Relaxed structures from a DFT study of interstitial Ni in SrTiO3 (Pm-3m)

They can include metastable forms and reference structures, such as a clean host or a free molecule. Learned potentials proposed many of the starting structures, and made any amorphous part.

A periodic cell (NiO36Sr12Ti12), relaxed in DD-RSH-CAM with forces of up to 0.11 eV/Å left:
61
Lattice="3.9067 7.8133 3.9067 3.9067 3.9067 -7.8133 -3.9067 7.8133 -3.9067" pbc="T T T"
Ti 1.946 9.745 -9.77
O -0.023 9.798 -9.768
O 1.912 7.818 -9.727
O 1.993 11.72 -9.699
Ti 1.938 13.692 -9.722
Sr 0.002 7.818 -7.783
Sr 3.887 7.782 -7.818
O -1.944 9.764 -7.818
O 1.94 9.765 -7.813
Sr -0.009 11.734 -7.834
O 1.942 13.686 -7.848
Sr 3.886 15.658 -7.813
O 3.917 5.802 -5.913
Ti 1.934 5.862 -5.869
O 2.019 7.8 -5.894
O -1.987 7.896 -5.88
Ti -1.969 9.784 -5.866
Ti 1.967 9.805 -5.917
O 3.912 9.782 -5.932
O 1.968 11.711 -5.875
O 0.022 13.669 -5.859
O 3.909 13.675 -5.918
O 1.975 15.636 -5.905
O 0.036 5.911 -5.826
O 5.828 7.807 -5.827
O 0.036 9.754 -5.847
Ti 1.944 13.681 -5.831
O 1.988 13.69 -3.996
Sr 0.008 3.945 -3.909
O 2.013 5.868 -3.916
Sr 0.513 7.822 -3.906
Sr 3.969 7.825 -3.89
Ni -1.949 7.864 -3.876
O 2.042 9.739 -3.916
O 5.779 9.779 -3.922
O -1.934 9.868 -3.913
Sr 0 11.683 -3.908
Sr 3.831 11.71 -3.921
Sr 7.307 11.69 -3.929
O 5.803 13.645 -3.919
O -1.966 5.828 -3.829
O -0.012 2.007 -1.95
O 1.996 3.912 -2.004
O 0.024 9.766 -1.972
O 1.998 11.646 -1.981
Ti 1.94 13.667 -1.972
O 0.02 5.822 -1.947
Ti 1.975 5.836 -1.922
O 1.979 7.777 -1.91
O 3.918 9.719 -1.898
Ti 5.835 9.737 -1.906
Ti 1.973 9.818 -1.932
O 5.804 11.717 -1.946
O -0.046 13.647 -1.945
O 1.979 5.797 -0.01
Sr 0.003 7.823 -0.036
Sr 3.886 7.811 0.028
O 1.956 9.795 0.011
Ti 1.925 5.829 1.923
O 1.937 7.815 1.898
Ti 1.909 9.794 1.908
